DFT results

monoclinic AgCuZn₂Au₂Si₂Te₈ (P2) by DFT (r2SCAN) → volume 28.7 Å³ per atom
hexagonal HgAl₂S₂ (P6̄m2) by hybrid DFT (HSE06) → calculated band gap 1.13 eV
BeSiSe3 (Cm) by DFT (r2SCAN) → net magnetic moment 0.00 μB per atom
cubic Cs₄CdGa₁₂Bi₆P₄ (I4̄3m) by hybrid DFT (HSE06) → calculated least direct gap 0.84 eV
orthorhombic ZrTiO₄ (P2₁2₁2) by hybrid DFT (HSE06) → calculated least direct gap 4.39 eV, calculated band gap with spin-orbit coupling 4.39 eV, density 4.99 g/cm³, energy above competing phases 65 meV/atom [experiment: ZrTiO4 (alloy, Pbcn): band gap = 3.65 eV (diffuse reflectance at room temperature); ZrTiO4 (orthorhombic, Pbcn): density = 5.15 g/cm³ (theoretical density from unit cell)]
rhombohedral InMo₂Se₄ (R3̄m), spin-orbit: if heavy by r2SCAN with the coupling to phonons → Sommerfeld coefficient γ in r2SCAN, with any correction for spin-orbit coupling 13.62 mJ/(mol K²)
orthorhombic Lu₃AsSeS (Imm2) by DFT (r2SCAN) → formation energy -1.88 eV per atom
rhombohedral Tl₃GeTe₃ (R3̄), temperature: 300 by Boltzmann equation in PET-MAD, on a structure that the potential relaxed and DFT didn't → mean width of the phonons, as a share of their frequency, at 300 K by the Boltzmann equation in a learned potential 8.39 %
orthorhombic V₂Ir₂Ge₉ (Imm2) by DFT (r2SCAN) → formation energy -0.18 eV per atom
rhombohedral TlTe (R3m) by r2SCAN+rVV10 → volume 37.1 Å³ per atom [experiment: TlTe (I4/mcm): volume = 32.37 Å³/atom (diffraction)]
rhombohedral Y₃Zr₉Pt₉Au₃Sb₁₆ (R3m) by DFT (r2SCAN) → shear modulus 42 GPa, Young's modulus 107 GPa
tetragonal MgGe (P4/mmm) by r2SCAN, for the best-conducting or the mean polarisation → energy of the lowest plasmon for the best-conducting or the mean polarisation 14.67 eV